DFT results

With PBEsol, we obtain for Ni<sub>3</sub>In<sub>2</sub>Sn [No. 191] an elastic stiffness c33 of 222.0 GPa, an elastic stiffness c44 of 50.98 GPa, an orientationally averaged unscreened plasma frequency of 5.007 eV, an intraband plasma energy for polarisation parallel to the basal plane of 3.660 eV, a free-carrier plasma energy in the c direction of 6.959 eV and a (ρλ)_avg over directions of 11.59 10⁻¹⁶ Ω m².
Calculations on germania [No. 141] with r²SCAN yield an elastic stiffness c33 of 282.5 GPa, an elastic stiffness c44 of 94.89 GPa, a Poisson's ratio (Hill) of 0.289, a longitudinal sound velocity v<sub>l</sub> (polycrystalline) of 7.713 km/s, a v<sub>t</sub> (polycrystal) of 4.204 km/s and a Θ<sub>D</sub> (elastic) of 639.8 K. As measured, GeO2 (amorphous) has a Poisson's ratio of 0.192. As measured, GeO2 (rutile, P42/mnm) has a longitudinal speed of sound of 8.56 km/s (293 K, Hill average of single-crystal elastic constants, ultrasonic pulse), a transverse speed of sound of 4.85 km/s (polycrystal) and a Debye temperature of 773.3 K (293 K, from elastic constants, Hill average of single-crystal elastic constants, ultrasonic pulse).
With PBEsol, we obtain for Mg2Si [P-62m] an elastic stiffness c33 of 102.3 GPa, an elastic stiffness c44 of 32.34 GPa, a Poisson's ratio (Hill) of 0.247, a longitudinal sound velocity v<sub>l</sub> (polycrystalline) of 7.056 km/s, a v<sub>t</sub> (polycrystal) of 4.092 km/s and a Θ<sub>D</sub> (elastic) of 504.0 K. Experimentally, Mg2Si (Fm-3m) has a Poisson's ratio of 0.18 and a Debye temperature of 570 K (from elastic constants, resonant ultrasound).
With PBEsol, we obtain for LaGeAl<sub>3</sub> [No. 107] an elastic stiffness c33 of 125.8 GPa, an elastic stiffness c44 of 18.91 GPa, an orientationally averaged unscreened plasma frequency of 4.630 eV, an intraband plasma energy for polarisation parallel to the basal plane of 4.259 eV, a free-carrier plasma energy in the c direction of 5.295 eV and a (ρλ)_avg over directions of 16.38 10⁻¹⁶ Ω m².
Calculations on Rh2CuAl3 [P4/mmm] with PBEsol yield an elastic stiffness c33 of 250.9 GPa, an elastic stiffness c44 of 117.9 GPa, an orientationally averaged unscreened plasma frequency of 4.835 eV, an intraband plasma energy for polarisation parallel to the basal plane of 4.655 eV, a free-carrier plasma energy in the c direction of 5.176 eV and a (ρλ)_avg over directions of 16.25 10⁻¹⁶ Ω m².
With PBEsol, we obtain for Nb<sub>4</sub>Ru [No. 166] an elastic stiffness c33 of 304.8 GPa, an elastic stiffness c44 of 95.80 GPa, a maximum phonon frequency at Γ (simulation cell) of 243.7 cm^-1, a Poisson's ratio (Hill) of 0.332, a longitudinal sound velocity v<sub>l</sub> (polycrystalline) of 5.841 km/s and a v<sub>t</sub> (polycrystal) of 2.929 km/s.
With PBEsol, we obtain for Zr<sub>4</sub>CN<sub>3</sub> [No. 164] an elastic stiffness c33 of 542.2 GPa, an elastic stiffness c44 of 126.2 GPa, a Poisson's ratio (Hill) of 0.245, a longitudinal sound velocity v<sub>l</sub> (polycrystalline) of 7.975 km/s, a v<sub>t</sub> (polycrystal) of 4.634 km/s and a Θ<sub>D</sub> (elastic) of 668.1 K.
Calculations on LaCu2Al3 [P6/mmm] with PBEsol yield an elastic stiffness c33 of 183.2 GPa, an elastic stiffness c44 of 77.43 GPa, an orientationally averaged unscreened plasma frequency of 4.373 eV, an intraband plasma energy for polarisation parallel to the basal plane of 4.511 eV, a free-carrier plasma energy in the c direction of 4.084 eV and a (ρλ)_avg over directions of 16.77 10⁻¹⁶ Ω m².
Calculations on SrMo<sub>2</sub>Si<sub>2</sub>C [No. 123] with PBEsol yield an elastic stiffness c33 of 233.2 GPa, an elastic stiffness c44 of 89.05 GPa, a Poisson's ratio (Hill) of 0.226, a longitudinal sound velocity v<sub>l</sub> (polycrystalline) of 7.034 km/s, a v<sub>t</sub> (polycrystal) of 4.184 km/s and a Θ<sub>D</sub> (elastic) of 545.4 K.
With r²SCAN, we obtain for AlB5N6 [R3] an elastic stiffness c33 of 733.0 GPa, an elastic stiffness c44 of 260.0 GPa, a Poisson's ratio (Hill) of 0.177, an empirical Vickers hardness estimate of 42.36 GPa, a longitudinal sound velocity v<sub>l</sub> (polycrystalline) of 14.38 km/s and a v<sub>t</sub> (polycrystal) of 9.006 km/s.
With r²SCAN, we obtain for ordered Ba<sub>0.5</sub>Ca<sub>0.5</sub>S [No. 166] an elastic stiffness c33 of 90.15 GPa, an elastic stiffness c44 of 39.38 GPa, a Poisson's ratio (Hill) of 0.247, a longitudinal sound velocity v<sub>l</sub> (polycrystalline) of 5.093 km/s, a v<sub>t</sub> (polycrystal) of 2.954 km/s and a Θ<sub>D</sub> (elastic) of 321.8 K.
With PBEsol, we obtain for Pt<sub>3</sub>Hg<sub>2</sub> [No. 164] an elastic stiffness c33 of 285.9 GPa, an elastic stiffness c44 of 30.49 GPa, a Poisson's ratio (Hill) of 0.415, a longitudinal sound velocity v<sub>l</sub> (polycrystalline) of 3.487 km/s, a v<sub>t</sub> (polycrystal) of 1.331 km/s and a Θ<sub>D</sub> (elastic) of 175.6 K.
Calculations on TlIrTe<sub>2</sub> [No. 164] with HSE06 yield an elastic stiffness c33 of 68.84 GPa, an elastic stiffness c44 of 21.38 GPa, a Poisson's ratio (Hill) of 0.291, a longitudinal sound velocity v<sub>l</sub> (polycrystalline) of 3.046 km/s, a v<sub>t</sub> (polycrystal) of 1.654 km/s and a Θ<sub>D</sub> (elastic) of 181.6 K.
Calculations on SrMgTl<sub>2</sub>Cl<sub>6</sub> [No. 148] with HSE06 yield an elastic stiffness c33 of 32.81 GPa, an elastic stiffness c44 of 9.56 GPa, a Poisson's ratio (Hill) of 0.340, a longitudinal sound velocity v<sub>l</sub> (polycrystalline) of 2.946 km/s, a v<sub>t</sub> (polycrystal) of 1.451 km/s and a Θ<sub>D</sub> (elastic) of 157.1 K.
With HSE06, we obtain for W<sub>3</sub>Cu<sub>2</sub> [No. 139] an elastic stiffness c33 of 326.9 GPa, an elastic stiffness c44 of 86.32 GPa, a Poisson's ratio (Hill) of 0.344, a longitudinal sound velocity v<sub>l</sub> (polycrystalline) of 4.725 km/s, a v<sub>t</sub> (polycrystal) of 2.304 km/s and a Θ<sub>D</sub> (elastic) of 317.3 K.
Calculations on RuNiCuAl<sub>3</sub> [No. 99] with PBEsol yield an elastic stiffness c33 of 227.2 GPa, an elastic stiffness c44 of 114.8 GPa, a Poisson's ratio (Hill) of 0.281, a longitudinal sound velocity v<sub>l</sub> (polycrystalline) of 6.523 km/s, a v<sub>t</sub> (polycrystal) of 3.602 km/s and a Θ<sub>D</sub> (elastic) of 512.8 K.
Calculations on Ru3ZnGa2 [P4/mmm] with PBEsol yield an elastic stiffness c33 of 292.9 GPa, an elastic stiffness c44 of 136.9 GPa, a Poisson's ratio (Hill) of 0.308, a longitudinal sound velocity v<sub>l</sub> (polycrystalline) of 5.752 km/s, a v<sub>t</sub> (polycrystal) of 3.032 km/s and a Θ<sub>D</sub> (elastic) of 425.7 K.
Calculations on Ti<sub>2</sub>Ag<sub>2</sub>NiCuZn<sub>2</sub> [No. 115] with PBEsol yield an elastic stiffness c33 of 155.8 GPa, an elastic stiffness c44 of 62.53 GPa, a Poisson's ratio (Hill) of 0.399, a longitudinal sound velocity v<sub>l</sub> (polycrystalline) of 4.728 km/s, a v<sub>t</sub> (polycrystal) of 1.938 km/s and a Θ<sub>D</sub> (elastic) of 269.8 K.
Calculations on silicon diselenide [No. 122] with PBEsol yield an elastic stiffness c33 of 38.06 GPa, an elastic stiffness c44 of 26.56 GPa, a Poisson's ratio (Hill) of 0.226, a longitudinal sound velocity v<sub>l</sub> (polycrystalline) of 3.264 km/s, a v<sub>t</sub> (polycrystal) of 1.943 km/s and a Θ<sub>D</sub> (elastic) of 217.8 K.
Calculations on MgLuAu<sub>2</sub>Zn<sub>2</sub> [No. 164] with PBEsol yield an elastic stiffness c33 of 113.3 GPa, an elastic stiffness c44 of 28.54 GPa, an orientationally averaged unscreened plasma frequency of 6.324 eV, an intraband plasma energy for polarisation parallel to the basal plane of 6.386 eV, a free-carrier plasma energy in the c direction of 6.200 eV and a (ρλ)_avg over directions of 10.75 10⁻¹⁶ Ω m².
With HISS, we obtain for MgCu<sub>2</sub>SiSe<sub>4</sub> [No. 121] an elastic stiffness c33 of 81.09 GPa, an elastic stiffness c44 of 36.73 GPa, a Poisson's ratio (Hill) of 0.316, a longitudinal sound velocity v<sub>l</sub> (polycrystalline) of 4.645 km/s, a v<sub>t</sub> (polycrystal) of 2.409 km/s and a Θ<sub>D</sub> (elastic) of 286.3 K.
Calculations on Rb<sub>2</sub>SeBr<sub>4</sub> [No. 139] with PBEsol yield an elastic stiffness c33 of 17.49 GPa, an elastic stiffness c44 of 5.85 GPa, a Poisson's ratio (Hill) of 0.253, a longitudinal sound velocity v<sub>l</sub> (polycrystalline) of 2.231 km/s, a v<sub>t</sub> (polycrystal) of 1.283 km/s and a Θ<sub>D</sub> (elastic) of 127.2 K.
With PBEsol, we obtain for Au<sub>2</sub>AgIn<sub>2</sub>Sn [No. 115] an elastic stiffness c33 of 97.57 GPa, an elastic stiffness c44 of 12.31 GPa, a Poisson's ratio (Hill) of 0.416, a longitudinal sound velocity v<sub>l</sub> (polycrystalline) of 3.113 km/s, a v<sub>t</sub> (polycrystal) of 1.179 km/s and a Θ<sub>D</sub> (elastic) of 140.7 K.
Calculations on Ca<sub>2</sub>CuNiGe<sub>2</sub> [No. 115] with PBEsol yield an elastic stiffness c33 of 93.81 GPa, an elastic stiffness c44 of 34.66 GPa, an orientationally averaged unscreened plasma frequency of 4.085 eV, an intraband plasma energy for polarisation parallel to the basal plane of 4.753 eV, a free-carrier plasma energy in the c direction of 2.211 eV and a (ρλ)_avg over directions of 14.29 10⁻¹⁶ Ω m².
Calculations on SrAgPdSi<sub>2</sub> [No. 119] with PBEsol yield an elastic stiffness c33 of 163.0 GPa, an elastic stiffness c44 of 55.90 GPa, an orientationally averaged unscreened plasma frequency of 5.304 eV, an intraband plasma energy for polarisation parallel to the basal plane of 4.842 eV, a free-carrier plasma energy in the c direction of 6.124 eV and a (ρλ)_avg over directions of 12.47 10⁻¹⁶ Ω m².
Calculations on Sc<sub>2</sub>O<sub>2</sub>Te [No. 164] with PBEsol yield an elastic stiffness c33 of 207.2 GPa, an elastic stiffness c44 of 73.62 GPa, a Poisson's ratio (Hill) of 0.279, a longitudinal sound velocity v<sub>l</sub> (polycrystalline) of 6.178 km/s, a v<sub>t</sub> (polycrystal) of 3.419 km/s and a Θ<sub>D</sub> (elastic) of 454.6 K.
With PBEsol, we obtain for RbLi2F3 [Immm] an elastic stiffness c33 of 86.72 GPa, an elastic stiffness c44 of 18.68 GPa and a Poisson's ratio (Hill) of 0.341.
Calculations on HfRu<sub>2</sub>Si<sub>2</sub> [No. 139] with PBEsol yield an elastic stiffness c33 of 337.6 GPa, an elastic stiffness c44 of 69.11 GPa, an orientationally averaged unscreened plasma frequency of 5.094 eV, an intraband plasma energy for polarisation parallel to the basal plane of 4.554 eV, a free-carrier plasma energy in the c direction of 6.030 eV and a (ρλ)_avg over directions of 13.32 10⁻¹⁶ Ω m².
With PBEsol, we obtain for CaAg<sub>4</sub>P<sub>2</sub> [No. 166] an elastic stiffness c33 of 100.8 GPa, an elastic stiffness c44 of 25.79 GPa, a Poisson's ratio (Hill) of 0.363, a longitudinal sound velocity v<sub>l</sub> (polycrystalline) of 4.032 km/s, a v<sub>t</sub> (polycrystal) of 1.870 km/s and a Θ<sub>D</sub> (elastic) of 239.1 K.
Calculations on Zr<sub>2</sub>AgAs<sub>4</sub> [No. 115] with HSE06 yield an elastic stiffness c33 of 125.8 GPa, an elastic stiffness c44 of 45.21 GPa, a Poisson's ratio (Hill) of 0.266, a longitudinal sound velocity v<sub>l</sub> (polycrystalline) of 4.923 km/s, a v<sub>t</sub> (polycrystal) of 2.780 km/s and a Θ<sub>D</sub> (elastic) of 340.6 K.
Calculations on Sc<sub>3</sub>CuZn<sub>3</sub>Si<sub>2</sub> [No. 189] with PBEsol yield an elastic stiffness c33 of 190.6 GPa, an elastic stiffness c44 of 99.71 GPa, a Poisson's ratio (Hill) of 0.220, a longitudinal sound velocity v<sub>l</sub> (polycrystalline) of 6.326 km/s, a v<sub>t</sub> (polycrystal) of 3.792 km/s and a Θ<sub>D</sub> (elastic) of 497.9 K.
With PBEsol, we obtain for Al<sub>2</sub>BAs<sub>3</sub> [No. 119] an elastic stiffness c33 of 157.7 GPa, an elastic stiffness c44 of 57.92 GPa, a Poisson's ratio (Hill) of 0.259, an empirical Vickers hardness estimate of 7.459 GPa, a longitudinal sound velocity v<sub>l</sub> (polycrystalline) of 6.103 km/s and a v<sub>t</sub> (polycrystal) of 3.479 km/s.